With DFT (r2SCAN), we obtain for ordered Mg0.5Hg0.5GeAs1.5P0.5 (P1) (remark: without LO-TO splitting) a maximum zone-center phonon frequency (no LO-TO splitting) of 363 cm⁻¹.
Calculations on AlHf2 (I4/mcm) (on the lattice of Hf2Si) with PET-OMat-S (machine-learned potential) (remark: without LO-TO splitting) yield a maximum zone-center phonon frequency (no LO-TO splitting) of 429 cm⁻¹.
Calculations on Te (R-3) (at 1 GPa) with DFT (r2SCAN) (remark: without LO-TO splitting) yield a maximum zone-center phonon frequency (no LO-TO splitting) of 133 cm⁻¹. Measurements on Te (P3221) at ambient pressure find a highest zone-centre phonon of 142 cm⁻¹ (Raman).
With BEEF-vdW, we obtain for Pt2Ni (I4/mmm) (remark: without LO-TO splitting) a maximum zone-center phonon frequency (no LO-TO splitting) of 227 cm⁻¹.